DFT results

TaNbRuCo3 (space group R3m), +2.4% biaxial strain in the (11-20) plane, other dimensions held
functional: r2SCAN meta-GGA
density of states within about 0.2 eV of the Fermi level: 0.951 states/eV per atom
spin polarisation near the Fermi level: -4.41 %
largest spin moment on one atom: 1.608 μB

Pd4Ni4Pt (space group I4/mmm)
functional: HSE12s
remark: doubtful: the cells may be in different spin or electronic states, so their differences needn't come from the stated change
density of states within about 0.2 eV of the Fermi level: 0.427 states/eV per atom
spin polarisation near the Fermi level: -48.79 %
largest spin moment on one atom: 1.474 μB

rhombohedral V<sub>2</sub>PSe<sub>2</sub> (space group R-3m, #166), with the lattice vectors of Ti<sub>2</sub>PSe<sub>2</sub>
functional: rev-vdW-DF2
density of states within about 0.2 eV of the Fermi level: 0.887 states/eV per atom
spin polarisation near the Fermi level: 11.30 %
largest spin moment on one atom: 0.211 μB

cubic Ba<sub>2</sub>RuFeO<sub>6</sub> (space group Fm-3m, #225)
functional: DFT (PBEsol)
density of states within about 0.2 eV of the Fermi level: 0.840 states/eV per atom
spin polarisation near the Fermi level: 29.66 %
largest spin moment on one atom: 3.730 μB

Nb<sub>2</sub>AlC MAX phase
functional: r2SCAN-L
density of states within about 0.2 eV of the Fermi level: 0.391 states/eV per atom

monoclinic Ti<sub>3</sub>Se<sub>4</sub> (space group C2/m, #12), shear strain of +2.4% between the [010] and [001] directions
functional: DFT (PBEsol)
density of states within about 0.2 eV of the Fermi level: 0.845 states/eV per atom
spin polarisation near the Fermi level: 7.07 %
energy relative to the unstrained cell: 1.705 meV/atom
shear stress: 1.214 GPa

rhombohedral HfTaCSi (space group R3m, #160)
functional: TPSS
density of states within about 0.2 eV of the Fermi level: 0.641 states/eV per atom
mean Fermi velocity: 3.973 10⁵ m/s

Ga4N2AsSb (space group Pmm2)
functional: TM
remark: doubtful: the cell isn't fully relaxed
density of states within about 0.2 eV of the Fermi level: 0.187 states/eV per atom

orthorhombic uranium digermanide (space group Cmmm, #65), (100) in-plane biaxial strain of +4.5%, no out-of-plane cell relaxation
functional: DFT-LDA
density of states within about 0.2 eV of the Fermi level: 1.986 states/eV per atom
spin polarisation near the Fermi level: 63.84 %
largest spin moment on one atom: 1.478 μB
energy relative to the unstrained cell: 48.76 meV/atom
mean in-plane stress, positive in tension: 8.194 GPa
experimental value: unstrained UGe2 (orthorhombic, Cmmm): ordered moment = 1.48 μB (for U)

trigonal Hf<sub>6</sub>AlGaN (space group P3m1, #156)
functional: HSE06 hybrid DFT
density of states within about 0.2 eV of the Fermi level: 0.600 states/eV per atom

tetragonal CoTi<sub>3</sub>Cu<sub>4</sub> (space group P4mm, #99), with the lattice vectors of CoNi<sub>3</sub>Cu<sub>4</sub>
functional: DFT-LDA
density of states within about 0.2 eV of the Fermi level: 0.959 states/eV per atom

orthorhombic Co<sub>3</sub>PdPt<sub>2</sub> (space group Amm2, #38)
functional: DFT (PBEsol)
density of states within about 0.2 eV of the Fermi level: 0.894 states/eV per atom
spin polarisation near the Fermi level: -65.57 %
largest spin moment on one atom: 1.962 μB

Fe3Ir (space group P4/mmm)
functional: HSE06 hybrid DFT
density of states within about 0.2 eV of the Fermi level: 0.222 states/eV per atom
spin polarisation near the Fermi level: -19.89 %
largest spin moment on one atom: 3.162 μB

orthorhombic TiMo (space group Pmmn, #59)
functional: HISS+SOC
density of states within about 0.2 eV of the Fermi level: 0.638 states/eV per atom

orthorhombic BeHgSi<sub>2</sub>N<sub>4</sub> (space group C222, #21)
functional: HSE06 hybrid DFT
density of states within about 0.2 eV of the Fermi level: 0.094 states/eV per atom

rhombohedral AgCuCl<sub>6</sub> (space group R-3, #148), P = 1.5 GPa
functional: PBEsol+U
density of states within about 0.2 eV of the Fermi level: 0.944 states/eV per atom

tetragonal InGaAsSb (space group P4/mmm, #123)
functional: SCAN
density of states within about 0.2 eV of the Fermi level: 0.527 states/eV per atom
mean Fermi velocity: 8.642 10⁵ m/s

orthorhombic MoW<sub>2</sub>Ge (space group Ama2, #40)
functional: mBEEF
density of states within about 0.2 eV of the Fermi level: 0.467 states/eV per atom

PtAlNi (space group P3m1)
functional: DFT (PBEsol)
density of states within about 0.2 eV of the Fermi level: 0.769 states/eV per atom

tetragonal LuNiGa<sub>5</sub> (space group P4/mmm, #123), biaxial ε<sub>∥</sub> = +3%, (001) plane
functional: HSE12s
density of states within about 0.2 eV of the Fermi level: 0.337 states/eV per atom
energy relative to the unstrained cell: 16.23 meV/atom
mean in-plane stress, positive in tension: 4.836 GPa

SrZn2Au2Al2 (space group R-3m)
functional: HSE06 hybrid DFT
density of states within about 0.2 eV of the Fermi level: 0.351 states/eV per atom

tetragonal Tl<sub>5</sub>CuO<sub>2</sub>Te (space group P4/mmm, #123)
functional: WC
density of states within about 0.2 eV of the Fermi level: 0.316 states/eV per atom

Mn3Sn (space group Pm-3m)
functional: r2SCAN+SOC
remark: not the ground state
density of states within about 0.2 eV of the Fermi level: 1.059 states/eV per atom
largest spin moment on one atom: 3.746 μB
largest orbital moment on one atom, in size: 0.007 μB
experimental value: Mn3Sn (hexagonal, AB-stacked breathing kagome, P63/mmc): ordered moment = 3 μB (for Mn, neutron diffraction)

Zr2Ni2Cu (space group C2/c)
functional: HISS
density of states within about 0.2 eV of the Fermi level: 0.458 states/eV per atom